Calculated properties

## GdYN2 [P-6m2], at 5 GPa
DFT (PBEsol) results
lattice parameter along the a axis: 3.964 Å
lattice parameter c: 4.859 Å
crystal density: 6.886 g/cm^3
mean NN distance: 2.289 Å
shortest center-to-vertex distance in the N coordination polyhedron: 2.289 Å
longest N bond length in the first coordination shell: 2.430 Å

## Li₂PdP₂O₇ [Imma]
DFT (PBE) results
lattice parameter along the a axis: 6.510 Å
unit-cell parameter b: 13.18 Å
lattice parameter c: 7.331 Å
crystal density: 3.106 g/cm^3
mean NN distance: 1.658 Å
experiment: a = 7.495, b = 12.586, c = 5.812 Å (diffraction, on the paper's own axes)

## Cd₄SeTe₃ [P3m1], ε_biax = +1% in the (0001) plane
DFT (PBE) results
lattice parameter along the a axis: 4.653 Å
lattice parameter c: 14.96 Å
crystal density: 5.398 g/cm^3
mean NN distance: 2.807 Å
shortest center-to-vertex distance in the Cd coordination polyhedron: 2.693 Å
longest Cd bond length in the first coordination shell: 2.875 Å

## FePO₃ [R3m], ε_biax = -1% in the (0001) plane
DFT (PBEsol) results
lattice parameter along the a axis: 5.380 Å
lattice parameter c: 7.435 Å
crystal density: 3.604 g/cm^3
mean NN distance: 1.702 Å
shortest center-to-vertex distance in the Fe coordination polyhedron: 1.891 Å
longest Fe bond length in the first coordination shell: 1.891 Å